Computed values

## rubidium mercury scandium fluoride (RbHgScF6) (P312, no. 149), uniaxial strain ε = -1.2% along [11-20]
DFT-r2SCAN results
remark: without LO-TO splitting
highest optical phonon frequency at Γ: 479 cm-1

## Cs3TaS2Se2 (Fmm2)
DFT-PBEsol results
remark: without LO-TO splitting
highest optical phonon frequency at Γ: 428 cm-1

## actinium gallium fluoride (AcGaF6) (R-3m, no. 166), P = 8 GPa
DFT-HSE06 results
remark: without LO-TO splitting
highest optical phonon frequency at Γ: 625 cm-1

## intermetallic Mg3Hf2ZrPd6 (Immm, no. 71)
DFT-PBEsol results
remark: without LO-TO splitting
highest optical phonon frequency at Γ: 274 cm-1

## beta-tin (I41/amd, no. 141), biaxially strained by -1% in the (110) plane
DFT-PBEsol results
remark: without LO-TO splitting
highest optical phonon frequency at Γ: 134 cm-1
expt.: unstrained Sn (beta-Sn, body-centred tetragonal, I41/amd): highest zone-centre phonon = 125.1 cm⁻¹ (300 K, Raman scattering)

## potassium sodium gold phosphide (KNa2Au3P2) (R-3m, no. 166), under +3% shear between [1-100] and [0001]
DFT-r2SCAN results
remark: without LO-TO splitting
highest optical phonon frequency at Γ: 358 cm-1

## InTeS (Cmcm, no. 63), P = 1.5 GPa
DFT-r2SCAN results
remark: without LO-TO splitting
highest optical phonon frequency at Γ: 253 cm-1

## sodium lithium gold fluoride (NaLiAu2F8) (C2/m, no. 12), biaxially strained by +3.6% in the (001) plane
DFT-r2SCAN results
remark: without LO-TO splitting
highest optical phonon frequency at Γ: 595 cm-1